crystal  symmetry  system  method  volume [Å³/atom]  observed
Ti3Bi  P63/mmc  +2% biaxial strain in the (0001) plane  PET-OMAD-S (machine-learned potential)  18.5  -
GeSi7  R3  -  GGA-PBEsol  18.3  -
Pt2PdNiGe4  Pm  at 3 GPa  GGA-PBE  15.7  -
Fe  Fm3̄m, no. 225  moments aligned ferromagnetically  GGA-PBEsol  10.0  Fe (Fm-3m): volume 11.58 Å³/atom (diffraction)